Calculated properties

cubic O$_5$PbSr$_3$ [P-43m, No. 215] was studied in HSE06 hybrid DFT, where its volume equals 18.6 Å³/atom.
monoclinic Ir$_8$RhTi$_3$ [P2/m, No. 10] was studied in HSE06 hybrid DFT, where its volume equals 14.1 Å³/atom.
tetragonal AcBrO [P4/nmm, No. 129] was studied in r2SCAN meta-GGA, where its volume equals 23.5 Å³/atom. In experiments on it, the volume is 22.62 Å³/atom (diffraction).
Within HSE06+D3, monoclinic Sb$_2$SeTe$_2$ [P2$_1$/m, No. 11] is found to have a volume of 30.9 Å³/atom. When Sb2SeTe2 (R-3m) is measured, the volume is 30.32 Å³/atom (302 K, diffraction).
Within HISS, monoclinic Al$_3$BaCu$_6$Eu$_2$ [C2/m, No. 12] is found to have a volume of 22.0 Å³/atom.
tetragonal HfO$_6$Pb$_2$Ru [I4/m, No. 87] was studied in MACE-MPA-0 (machine-learned potential), where its volume equals 13.5 Å³/atom.
Within MACE-MPA-0 (machine-learned potential), La4Cu8Ge2Sb5P [I-42m] is found to have a volume of 20.6 Å³/atom.
tetragonal GeZr$_2$ [I4/mcm, No. 140] was studied in r2SCAN meta-GGA, where its volume equals 20.0 Å³/atom.
tetragonal CaOPbPo [P4/nmm, No. 129] was studied in PET-MAD-S 1.6 (machine-learned potential), where its volume equals 26.6 Å³/atom.
Zr3CoAl3Sn2 [P-62m] was studied in DFT (PBEsol), where its volume equals 18.5 Å³/atom.
triclinic CaF$_{12}$Sb$_2$ [P-1, No. 2] was studied in rVV10, where its volume equals 14.9 Å³/atom.
NaScGe2O6 [C2/c] was studied in r2SCAN meta-GGA, where its volume equals 12.4 Å³/atom. Measurements on it find a volume of 12.38 Å³/atom (293 K, diffraction).